KGaSnS4 [I-4] by DD-RSH-CAM -> calculated direct band gap 4.405 eV; vs measured: KGaSnS4 (cubic, Pa-3): band gap 2.1 eV
Li2GeSiS4 [Fmm2, no. 42] by HSE06 -> calculated direct band gap 2.486 eV
Ca6ZrSe8 [Fm-3m], -2.25% biaxial strain in the (001) plane, other dimensions held by AM05 -> calculated direct band gap 1.532 eV
Ba2GaTaO6 [Fm-3m, no. 225] by HSE06 -> calculated direct band gap 5.470 eV
LiGePSe [R3m] by HSE06 -> calculated direct band gap 0.837 eV, harmonic mean of the directional hole effective masses 0.461 m_0
K2NaLuF6 [I4/m, no. 87], lattice fixed to that of Rb2NaLuF6 by HSE06 -> calculated direct band gap 8.402 eV
Ga5AlN6 [P3m1, no. 156] by AM05 -> calculated direct band gap 2.054 eV
BaMg2P2O8 [R-3] by HSE06 -> calculated direct band gap 7.474 eV
Sc3O4Br [P4/mmm] by PBEsol -> calculated direct band gap 1.640 eV
CaPbCl4 [P4/mmm, no. 123] by DD-RSH-CAM+SOC -> calculated direct band gap 5.683 eV
MgCdSn2O6 [R3, no. 146] by HSE06 -> calculated direct band gap 3.288 eV
ZnPb2Br5Cl [Cm, no. 8] by DD-r²SCANH -> calculated direct band gap 5.000 eV
BaZnO2 [Cmcm], -1% biaxial strain in the (001) plane by PBEsol -> calculated direct band gap 2.374 eV
NaMgBN2 [I-4m2], -2.25% uniaxial strain along [001] by HSE06 -> calculated direct band gap 4.084 eV
Zn4SiGeO8 [F-43m] by r²SCAN -> calculated direct band gap 2.691 eV
InGa3P2As2 [Pm, no. 6], lattice fixed to that of InGa3P2Sb2 by LAK -> calculated direct band gap 0.475 eV
Rb2NaGaI4 [P2/m, no. 10], lattice fixed to that of K2NaGaI4 by PBEsol -> calculated direct band gap 2.866 eV
kesterite-type copper zinc germanium sulfide, ε_biax = -3% in the (110) plane by HSE06 -> calculated direct band gap 2.078 eV, strain energy 15.95 meV atom⁻¹, average in-plane stress (tensile positive) -4.585 GPa; vs measured: unstrained Cu2ZnGeS4 (I-4): band gap 2.11 eV (10 K, optical transmission)
CuBOSe [Cc], at 3 GPa by HISS+SOC -> calculated direct band gap 3.096 eV
Rb2PtSe2 [Immm, no. 71] by LDA -> calculated direct band gap 1.417 eV
Ag2HgBr2I2 [P1, no. 1], ε_biax = -0.75% in the (010) plane by revM11 -> calculated direct band gap 6.688 eV
Rb2InBiCl6 [R3, no. 146] by HSE06 -> calculated direct band gap 2.693 eV
wolframite-type scandium tantalate, ε_biax = +0.75% in the (010) plane by HSE12s -> calculated direct band gap 6.137 eV, strain energy 1.454 meV atom⁻¹, average in-plane stress (tensile positive) 2.694 GPa
Li3NbS3Te [R3m], +2% biaxial strain in the (0001) plane, other dimensions held by HSE06 -> calculated direct band gap 3.375 eV